Calculated properties

Experiment gives unstrained K2GeF6 (P-3m1) a highest zone-centre phonon of 630 cm⁻¹ (powder, Raman). With PBEsol, we obtain for K2GeF6 (space group P-3m1) (-1.5% uniaxial strain along [0001]) (remark: without LO-TO splitting) a highest optical phonon frequency at Γ of 584 cm^-1.
In experiments on unstrained BN (hexagonal, AA' stacking, P63/mmc), the highest zone-centre phonon is 1367 cm⁻¹ (infrared spectroscopy). With PET-OMAD-S (machine-learned potential), we obtain for wurtzite boron nitride (+0.75% biaxial strain parallel to (0001)) (remark: without LO-TO splitting) a highest optical phonon frequency at Γ of 1116 cm^-1.
With MACE-MPA-0 (machine-learned potential), we obtain for MoSi2-type TaNi<sub>2</sub> (+0.75% biaxial strain parallel to (100)) (remark: without LO-TO splitting) a highest optical phonon frequency at Γ of 210 cm^-1.
Calculations on rock-salt tin antimonide (space group No. 225) with r2SCAN (remark: without LO-TO splitting) yield a highest optical phonon frequency at Γ of 70 cm^-1.
Calculations on hcp indium with rev-vdW-DF2 (remark: without LO-TO splitting) yield a highest optical phonon frequency at Γ of 120 cm^-1.
Calculations on a two-dimensional (2D) nanosheet of gallium selenide (GaSe) with PET-OMat-S (machine-learned potential) (remark: without LO-TO splitting) yield a highest optical phonon frequency at Γ of 292 cm^-1.
With PET-MAD-S 1.6 (machine-learned potential), we obtain for In<sub>3</sub>Ga<sub>2</sub>AlP<sub>6</sub> (space group No. 156) (remark: without LO-TO splitting) a highest optical phonon frequency at Γ of 447 cm^-1.
With PBEsol, we obtain for ordered Nb<sub>0.5</sub>Ta<sub>0.5</sub>C (space group No. 123) (remark: without LO-TO splitting) a highest optical phonon frequency at Γ of 626 cm^-1.
Measurements on SrTiO3 (cubic perovskite, Pm-3m) find a highest zone-centre phonon of 546 cm⁻¹ (earlier experimental reports). Calculations on strontium titanate (SrTiO<sub>3</sub>) (space group No. 74) with PBEsol (remark: without LO-TO splitting) yield a highest optical phonon frequency at Γ of 820 cm^-1.
With PBEsol, we obtain for TiRu (space group No. 221) (at the lattice parameters of TiFe) (remark: without LO-TO splitting) a highest optical phonon frequency at Γ of 304 cm^-1.
Calculations on zinc-blende Sn<sub>0.5</sub>Ge<sub>0.5</sub> with PBEsol (remark: without LO-TO splitting) yield a highest optical phonon frequency at Γ of 228 cm^-1.
When PbTiO3 (P4mm) is measured, the highest zone-centre phonon is 626.8 cm⁻¹ (tetragonal perovskite, ceramic, 300 K, unpolarised Raman). With PBEsol, we obtain for tetragonal lead titanate (space group No. 99) (remark: without LO-TO splitting) a highest optical phonon frequency at Γ of 659 cm^-1.
Calculations on RuNi<sub>2</sub>Si (space group No. 225) with MACE-MPA-0 (machine-learned potential) (remark: without LO-TO splitting) yield a highest optical phonon frequency at Γ of 213 cm^-1.
Calculations on indium monotelluride-I (-2.25% uniaxial deformation along [110]) with PBE (remark: without LO-TO splitting) yield a highest optical phonon frequency at Γ of 177 cm^-1.
With PET-OMat-S (machine-learned potential), we obtain for Sr<sub>2</sub>WO<sub>4</sub> (space group No. 139) (remark: without LO-TO splitting) a highest optical phonon frequency at Γ of 642 cm^-1.
In experiments on SiO2 (P42/mnm), the highest zone-centre phonon is 967 cm⁻¹ (rutile (stishovite), Raman scattering). Calculations on stishovite (SiO2) (space group P42/mnm) with LDA (remark: without LO-TO splitting) yield a highest optical phonon frequency at Γ of 944 cm^-1.
When unstrained HfO2 (P21/c) is measured, the highest zone-centre phonon is 773 cm⁻¹ (Raman scattering). Calculations on tetragonal hafnium oxide (+3% biaxial strain in (001), no Poisson relaxation) with PBEsol (remark: without LO-TO splitting) yield a highest optical phonon frequency at Γ of 630 cm^-1.
With PET-MAD-S 1.6 (machine-learned potential), we obtain for W2Mo (space group P-3m1) (+1.5% biaxial strain in the (0001) plane) (remark: without LO-TO splitting) a highest optical phonon frequency at Γ of 192 cm^-1.
Calculations on a two-dimensional (2D) nanosheet of CdTiCl<sub>6</sub> with PBE (remark: without LO-TO splitting) yield a highest optical phonon frequency at Γ of 362 cm^-1.
With PET-OMAD-S (machine-learned potential), we obtain for In2GaAlS6 (space group P-6m2) (at 2 GPa) (remark: without LO-TO splitting) a highest optical phonon frequency at Γ of 461 cm^-1.
With r2SCAN, we obtain for Th<sub>2</sub>Tl (space group No. 140) (remark: without LO-TO splitting) a highest optical phonon frequency at Γ of 126 cm^-1.
Calculations on Zr3Mo3GaSn (space group R3) with SevenNet-l3i5 (machine-learned potential) (remark: without LO-TO splitting) yield a highest optical phonon frequency at Γ of 254 cm^-1.
Calculations on HfZrNbN<sub>3</sub> (space group No. 156) with PET-MAD-S 1.6 (machine-learned potential) (remark: without LO-TO splitting) yield a highest optical phonon frequency at Γ of 522 cm^-1.
Calculations on CdHgBr4 (space group P-4m2) with PBE+D3(BJ) (remark: without LO-TO splitting) yield a highest optical phonon frequency at Γ of 189 cm^-1.